DFT results

* CdNiO2 in R-3m: PBEsol lattice constant a 3.121 Å, lattice constant c 15.41 Å, density 7.782 g/cm³, mean distance to the nearest neighbour 2.160 Å
* HfSi4C5 in No. 156: PET-OMat-S (machine-learned potential) lowest optical phonon at the zone centre (negative if imaginary) 54.91 cm⁻¹
* LiLaPbP2 in Pmmm: PET-OMat-S (machine-learned potential) bulk modulus 57 GPa
* Ge4SSe2Te in Pm, +3.6% uniaxial strain along [100], other dimensions held: rev-vdW-DF2 mean distance to the nearest neighbour 2.564 Å, shortest distance from Ge to its first shell of neighbours 2.418 Å, longest distance from Ge to its first shell of neighbours 2.618 Å
* InGa2ScN4 in No. 156, uniaxial strain ε = +1% along [0001]: PW91 calculated smallest direct gap 1.140 eV
* Ti3InN4 in Pm-3m: MACE-MPA-0 (machine-learned potential) longitudinal speed of sound in a polycrystal 8.221 km/s, transverse speed of sound in a polycrystal 4.510 km/s, elastic Debye temperature 682.7 K
* AlGaHfMoO8 in Cm: GLLB-SC (remark: doubtful) hole mass (harmonic mean over directions) 6.509 m_e
* 2H-WSe2 in P63/mmc, -4.5% uniaxial strain along [0001]: PBE+D3(BJ) (remark: without LO-TO splitting) highest zone-center phonon 310 cm⁻¹; vs observed: unstrained WSe2 (P63/mmc): highest zone-centre phonon = 310 cm⁻¹ (resonant Raman scattering)
* hcp Ir, under biaxial strain of +2% in the (0001) plane, other dimensions fixed: AM05+SOC density of states within about 0.2 eV of the Fermi level 1.294 states/eV per atom
* ZrNbSi4 in P2/c: AM05 (remark: doubtful: it includes the strain energy of another functional's geometry) formation energy -0.7 eV per atom
* MoS2, sheet, +3% uniaxial strain along a shortest lattice vector: revPBE ionization energy 5.8 eV
* RuCo in No. 156: WC density of states within about 0.2 eV of the Fermi level 1.008 states/eV per atom, spin polarisation near the Fermi level -10.73 %, largest spin moment on one atom 1.389 μB